Calculated properties

HSE06 hybrid DFT predicts that Pb2NiWO6 (space group Fm-3m) has a maximum site-projected spin moment of 1.745 Bohr magnetons.

DFT-LDA predicts that ordered MnHf0.5Ti0.5O3 (space group R3) has a V/N of 10.6 Å³ per atom.

GW (G₀W₀@PBE) predicts that ordered LiTa0.5Nb0.5O3 (space group R-3) has a calculated minimum direct band gap of 4.302 eV.

rev-vdW-DF2 gives Hf (space group Fm-3m) a V/N of 21.9 Å³ per atom. Experiment gives Hf (P63/mmc) a volume of 22.38 Å³/atom (diffraction).

DFT (PBEsol) gives CaTiO3 (space group P4mm) (remark: doubtful; without LO-TO splitting) a maximum zone-center phonon frequency (no LO-TO splitting) of 652 cm-1.

DFT (PBE) gives Cu7Ga (space group P2/m) a V/N of 12.4 Å³ per atom.

DFT-LDA gives ordered WSe0.5Te1.5 (space group P-3m1) (remark: doubtful) a CBM effective mass of 0.57 m₀.

SevenNet-0 (machine-learned potential) predicts that LaRhGe3 (space group I4mm) has a formation energy of -0.77 eV atom⁻¹.